DFT results

With PBEsol+D3(BJ), we obtain for a two-dimensional structure of CuAl2S4 (two monolayers in the same orientation, sulfur above copper) a calculated energy gap of 0.00 eV.

Calculations on monoclinic Zn4TeSeS2 (Pm) (2/2 superlattice) with DFT-LDA yield an atomic volume of 21.5 Å³ per atom.

With r2SCAN meta-GGA, we obtain for zinc-blende GaN (F-43m) an electron band mass of 0.17 mₑ. Experimentally, it has an electron mass of 0.15 m_e (zincblende, band edge).

Calculations on rhombohedral AgTaO3 (silver tantalate) (R-3c) with MACE-MPA-0 (machine-learned potential) yield an atomic volume of 12.5 Å³ per atom. Experimentally, AgTaO3 (R3c) has a volume of 12.10 Å³/atom (diffraction).

With r2SCAN+D3(BJ), we obtain for a sheet of GaCBr (two layers, parallel, Br over Br) a work function Φ of 5.67 eV.

With HSEsol, we obtain for a two-dimensional structure of SnSSe (bilayer, 180° twist, Se on top of Sn) (remark: doubtful) a VBM depth below vacuum of 6.91 eV.

Calculations on a two-dimensional structure of MoS2 (molybdenum disulphide) (untwisted bilayer, S facing a hollow of the other layer) with PET-OMAD-S+D3(BJ) (machine-learned potential) yield an interlayer binding energy of the bilayer of 0.857 J/m².

Calculations on In2PSb (R3m) with SevenNet-0 (machine-learned potential) yield a C44 of 9.80 GPa, a highest zone-center phonon frequency of the computed cell of 278.9 cm-1, a Poisson's ratio (Hill) of 0.360, a Vickers hardness (empirical model) of 1.785 GPa, a longitudinal acoustic velocity (polycrystalline average) of 3.269 km/s and a S-wave velocity of the polycrystalline material of 1.529 km/s.